First-principles data

Formula; Space group; Functional; Shear modulus [GPa]; Young's modulus [GPa]; measured
Ac4Ga2PN5; C2/c; r2SCAN+rVV10; 43; 113; -
GaLaTe2; P21/m; r2SCAN+rVV10; 33; 81; -
Sn10Ga3Zn3Ni8; R3m; r²SCAN; 42; 112; -
HfSc3C2; P-3m1; r²SCAN; 62; 153; -
NbO2Br; P4/n; r²SCAN; 16; 42; -
KTaW5S12; Pm; r2SCAN+rVV10; 25; 61; -
Pt2NiSb3; P63/mmc; r²SCAN; 39; 105; -
titanium(IV) oxide; Pm-3m; r2SCAN+rVV10; 42; 115; "TiO2 (P42/mnm): shear modulus 111.6 GPa (Hill average of measured elastic constants); TiO2 (phase not stated): Young's modulus 283 GPa (298 K, isotropic average from single-crystal elastic constants)"
tantalum triselenide; P21/m; r2SCAN+rVV10; 29; 71; -
Sc5GeTa18S36; P312; r2SCAN+rVV10; 67; 163; -
AgNiO2; Cm; r²SCAN; 35; 96; -
Mn15Si8O32; P1; r2SCAN+U; 51; 135; -
RhMnGe; Ima2; r²SCAN; 63; 167; -
W3TeSe5; P-62m; r2SCAN+rVV10; 36; 86; -
PtRe; P63/mmc; r²SCAN; 154; 402; -
Nb14CrB30; P6/mmm; r²SCAN; 213; 514; -